Q: What does SCAN give for 1T-vanadium diselenide?
A: The ΔEf is -0.79 eV/atom.

Q: What does r2SCAN+rVV10 give for orthorhombic ZnSiN2 in Pna21?
A: The ΔEf is -1.02 eV/atom.

Q: What does B3LYP give for Y3Fe5O12 in Ia-3d?
A: The ΔEf is -2.65 eV/atom.
As measured, it has a formation enthalpy of -4980 kJ/mol (cubic garnet, powder, 298 K, oxide melt drop solution calorimetry).

Q: What does r²SCAN give for monazite europium phosphate?
A: The ΔEf is -2.97 eV/atom.
As measured, it has a formation enthalpy of -1870 kJ/mol, or -3.231 eV/atom (powder, 298 K, oxide melt solution calorimetry).

Task: estimate the vdW-DF3-opt2 result for sulvanite Cu3VS4 in P-43m.
Answer: ΔEf -0.63 eV/atom

Q: What does PBE0 give for K2CuGa3Se6 in C2/c?
A: The ΔEf is -0.96 eV/atom.

Q: What does r²SCAN give for Sn2RbBr5 in I4/mcm?
A: The ΔEf is -1.16 eV/atom.

Task: estimate the r2SCAN+rVV10, corrected for spin-orbit coupling result for Pt3Ta in P2_1/m.
Answer: ΔEf -0.76 eV/atom

Task: estimate the PBE+D3 result for perovskite potassium magnesium fluoride in Pm-3m.
Answer: ΔEf -3.35 eV/atom

Task: estimate the vdW-DF-cx result for SbTeI in C2/m.
Answer: ΔEf -0.22 eV/atom
In the lab, it shows a formation enthalpy of -55.9 kJ/mol, or -0.193 eV per atom (at 298 K, by electromotive force measurements).

Task: estimate the RPBE result for Al2NiY in Cmcm.
Answer: ΔEf -0.64 eV/atom

Task: estimate the PBE result for CoCO3 in R-3c.
Answer: ΔEf -1.09 eV/atom
Experiment gives CoCO3 (R-3c) a formation enthalpy of -713 kJ/mol (298 K).

Q: What does MS2 give for vulcanite CuTe in Pmmn?
A: The ΔEf is -0.07 eV/atom.
Experimentally, it has a formation enthalpy of -23.19 kJ/mol (powder, 298 K, high-speed emf).

Task: estimate the rev-vdW-DF2 result for sodalite-type WAl6Ca4O16 in I-43m.
Answer: ΔEf -3.08 eV/atom

Q: What does rVV10 give for ZnB12O14(OH)10 in P21/c?
A: The ΔEf is -2.02 eV/atom.

Task: estimate the revPBE+D3 result for C15 V2Zr in Fd-3m.
Answer: ΔEf 0.08 eV/atom

Task: estimate the LAK result for monazite-type lanthanum vanadate.
Answer: ΔEf -3.33 eV/atom

Task: estimate the BEEF-vdW result for V2MnO4 in Fd-3m.
Answer: ΔEf -2.11 eV/atom

Task: estimate the revPBE result for LiSrBO3 in P21/c.
Answer: ΔEf -2.52 eV/atom

Task: estimate the PBE result for rocksalt magnesium oxide.
Answer: ΔEf -2.68 eV/atom
In experiments on it, the formation enthalpy is -602 kJ/mol (298 K).

Q: What does RPBE give for Re2P in Pnma?
A: The ΔEf is -0.26 eV/atom.

Q: What does LAK give for catangasite (CTGS)?
A: The ΔEf is -2.94 eV/atom.

Task: estimate the r²SCAN result for mercuric fluoride (HgF2) in Fm-3m.
Answer: ΔEf -1.62 eV/atom
As measured, it has a formation enthalpy of -1.46 eV/atom (fluorite (C1), 298.15 K).

Q: What does r2SCAN-L give for Cd4As2Br3 in Pa-3?
A: The ΔEf is -0.61 eV/atom.